DFT results

1. rutile MoO2(110), film 13.1 angstroms in thickness: DFT (r2SCAN) mean density of states in a window of roughly ±0.2 eV centred on E_F 0.282 states/eV per atom, electron spin polarization in an energy window around E_F 98.83 %, maximum spin magnetic moment on a single atom 1.441 μ_B
2. SrCaSi (strontium calcium silicide) (F-43m), (110) surface plane, film 10.4 angstroms in thickness: hybrid DFT (HSE06) ionization potential 3.27 eV
3. Nb2GaN (P63/mmc): optPBE-vdW mean density of states in a window of roughly ±0.2 eV centred on E_F 0.423 states/eV per atom
4. MgSc3Fe2 (P4/mmm), (110) surface, 11.0 Å film: DFT (PBEsol) mean density of states in a window of roughly ±0.2 eV centred on E_F 1.117 states/eV per atom, electron spin polarization in an energy window around E_F -29.67 %, maximum spin magnetic moment on a single atom 1.867 μ_B
5. Ag2CdGeS4 (Pmn21), Be substituting for Ge, 1 in 4: hybrid DFT (HSE06) calculated widest DOS gap near the Fermi level E_F 1.328 eV, calculated HOMO-LUMO energy gap ΔE_HL 0.227 eV, maximum spin magnetic moment on a single atom 0.257 μ_B; vs observed: undoped Ag2CdGeS4 (orthorhombic, Pna2_1, Pna21): band gap = 2.32 eV
6. Cd4S3Se (P-4m2), V_{Cd}^{×} defect (next to 2 S and 2 Se), calculated in a cell of 32 atoms: HISS (remark: doubtful: the moment doesn't fit the electron count, so bands are partly filled on this k-mesh) calculated widest DOS gap near the Fermi level E_F 1.536 eV, calculated HOMO-LUMO energy gap ΔE_HL 0.000 eV, cell spin magnetic moment 1.25 μ_B, maximum spin magnetic moment on a single atom 0.393 μ_B
7. La3SnO3 (lanthanum tin oxide) (P-1), As_{O} defect (site 3 of 3), 1/12 substitution: optB88-vdW (remark: doubtful: it includes the strain energy of another functional's geometry) substitutional energy 4.87 eV
8. Au4InSi (gold indium silicide) (P-1), (100) surface plane, film 4.5 angstroms in thickness: hybrid DFT (HSE06) calculated bandgap 0.00 eV
9. Ba2Zr3O8 (barium zirconium oxide) (C2/m): SG4 mean high-frequency relative permittivity 4.017, n_∞ (orientational average) 2.004
10. Nb2Al (I4/mcm), neutral Nb vacancy, 24-atom cell: hybrid DFT (HSE06) mean density of states in a window of roughly ±0.4 eV centred on E_F 0.536 states/eV per atom
11. PtTe2 (platinum telluride) (C2/m), atomically thin sheet, 1L: GAM EA 4.03 eV
12. Mg5Au6Ga intermetallic (C2/m), Mg_{Au}^{×} defect (next to 6 Au, 1 Ga and 7 Mg), relative to the pure elements, supercell of 24 atoms: r2SCAN+rVV10 (remark: doubtful: it includes the strain energy of another functional's geometry) formation enthalpy 0.57 eV
13. MgPd3Cu2, (10-10) film, about 7 Å thick ({211} on the underlying cubic axes), with Au for the outermost Cu: hybrid DFT (HSE06) WF 4.90 eV
14. V5Mo2, (100) film, about 9 Å thick ({332} on the underlying cubic axes), with Cr for the outermost V: hybrid DFT (HSE06) mean density of states in a window of roughly ±0.2 eV centred on E_F 0.621 states/eV per atom
15. Ti5InBi2 intermetallic (I4/mcm): DFT (PBEsol) formation energy -0.23 eV per atom
16. Ir3Cu2 intermetallic (R-3m), (0001) surface plane, film 10.7 angstroms in thickness: HSE12s WF 6.12 eV
17. LaScVAsO8 (I-4m2): hybrid DFT (HSE06) mean atomic volume 13.4 A^3/atom
18. BaNb4O6 (barium niobium oxide) (P4/mmm), Pb_{Nb} defect (5-fold site), Pb doping level: 6.25%: hybrid DFT (HSE06) mean density of states in a window of roughly ±0.4 eV centred on E_F 0.145 states/eV per atom
19. ZnSnSbBi (R3m): hybrid DFT (HSE06) calculated bandgap 0.00 eV
20. ScInSnF6 (scandium indium tin fluoride) (P3), atomically thin sheet, 1L: hybrid DFT (HSE06) calculated smallest direct gap 5.020 eV
21. HgZnSeTe (P3m1): r2SCAN+D4+SOC (remark: doubtful: it includes the strain energy of another functional's geometry) formation energy -0.39 eV per atom
22. AuAlS2 (P2/c), (110) surface, 6.3 Å film: DFT-LDA (remark: doubtful: it includes the strain energy of another functional's geometry) surface energy 1.02 J m⁻²
23. 3R-AgAlO2, Y_{Ag} defect, Y doping level: 14.3%: DFT (PBEsol) calculated widest DOS gap near the Fermi level E_F 1.384 eV, calculated HOMO-LUMO energy gap ΔE_HL 0.000 eV; vs observed: undoped AgAlO2 (3-layer polytype, R-3m): band gap = 3.2 eV (powder, diffuse reflectance)
24. TaCo intermetallic (Cmcm), (110) surface plane, film 12.7 angstroms in thickness: r2SCAN+SOC (remark: doubtful: it includes the strain energy of another functional's geometry) surface energy 2.79 J m⁻²